{"compound": "fluorite-type PtGa2", "space_group": "Fm-3m", "method": "r²SCAN", "mean atomic volume [A^3/atom]": 17.4, "expt.": "volume = 17.21 Å³/atom (diffraction)"}
{"compound": "rutile-type manganese difluoride", "method": "r2SCAN+U+rVV10", "mean atomic volume [A^3/atom]": 13.1, "expt.": "volume = 13.11 Å³/atom (diffraction)"}
{"compound": "YMn2Al3", "space_group": "Cmmm", "method": "r²SCAN", "mean atomic volume [A^3/atom]": 17.8}
{"compound": "Bi2InTe3Cl3", "space_group": "P31m", "method": "r2SCAN+rVV10", "mean atomic volume [A^3/atom]": 31.8}
{"compound": "YbZnPb", "space_group": "P6_3mc", "method": "r²SCAN", "mean atomic volume [A^3/atom]": 24.1}
{"compound": "cobalt(III) fluoride (CoF3)", "space_group": "Ibam", "method": "HSE", "mean atomic volume [A^3/atom]": 13.5, "expt.": "CoF3 (R-3c): volume = 12.09 Å³/atom (diffraction)"}
{"compound": "defect chalcopyrite zinc aluminum telluride", "method": "r²SCAN", "mean atomic volume [A^3/atom]": 31.1}
{"compound": "Ca2CrCl6", "space_group": "P-1", "method": "r2SCAN+rVV10", "mean atomic volume [A^3/atom]": 24.2}
{"compound": "VReBr6", "space_group": "R3", "method": "r2SCAN+U", "mean atomic volume [A^3/atom]": 29.4}
{"compound": "PbCrO3", "space_group": "Pm-3m", "method": "r²SCAN", "mean atomic volume [A^3/atom]": 11.4}
{"compound": "Pd3S4Cl2", "space_group": "C2/m", "method": "rev-vdW-DF2", "mean atomic volume [A^3/atom]": 20.4}
{"compound": "MgCd3B4O10", "space_group": "P1", "method": "r2SCANh", "mean atomic volume [A^3/atom]": 10.7}
{"compound": "BeMnSiO4", "space_group": "Pc", "method": "GGA-PBE", "mean atomic volume [A^3/atom]": 11.1}
{"compound": "Ca3Cu2Mn3O12", "space_group": "P1", "method": "r2SCAN+U", "mean atomic volume [A^3/atom]": 11.6}
{"compound": "Na2Au2Ge", "space_group": "Fdd2", "method": "r²SCAN", "mean atomic volume [A^3/atom]": 22.6}
{"compound": "AcPaO4", "space_group": "P4/mmm", "method": "r²SCAN", "mean atomic volume [A^3/atom]": 14.7}
{"compound": "SICl3", "space_group": "I-43m", "method": "r2SCAN+D4", "mean atomic volume [A^3/atom]": 33.0}
{"compound": "Cs2PdI6", "space_group": "I4/mmm", "method": "GGA-PBE", "mean atomic volume [A^3/atom]": 44.2}
{"compound": "KMnCrCl6", "space_group": "Pc", "method": "GGA-PBE", "mean atomic volume [A^3/atom]": 24.8}
{"compound": "Cs3NbPb2Sn3", "space_group": "Cmcm", "method": "GGA-PBE", "mean atomic volume [A^3/atom]": 43.7}
{"compound": "Mg4MnO5", "space_group": "I4/m", "method": "r²SCAN", "mean atomic volume [A^3/atom]": 9.7}
{"compound": "gallium vanadate (GaVO4)", "space_group": "Cmcm", "method": "r²SCAN", "mean atomic volume [A^3/atom]": 11.4}
{"compound": "Na2AgF6", "space_group": "P2_1/c", "method": "r2SCAN+rVV10", "mean atomic volume [A^3/atom]": 13.6}
{"compound": "LiCoPdF6", "space_group": "Pnn2", "method": "r²SCAN", "mean atomic volume [A^3/atom]": 11.2}